rhombohedral Cd4Zn3Te7 [R3m] | PBEsol | V/N 31.4 A^3/atom
tetragonal CaAu3Si [I4mm] | r2SCAN+SOC | V/N 20.0 A^3/atom
hexagonal LaZnSi [P63/mmc] | HSE12s | V/N 22.7 A^3/atom
orthorhombic NbPt2 [Immm], +2% axial strain in the [010] direction | PBEsol | V/N 15.6 A^3/atom [experiment: unstrained NbPt2 (Immm): volume = 15.60 Å³/atom (diffraction)]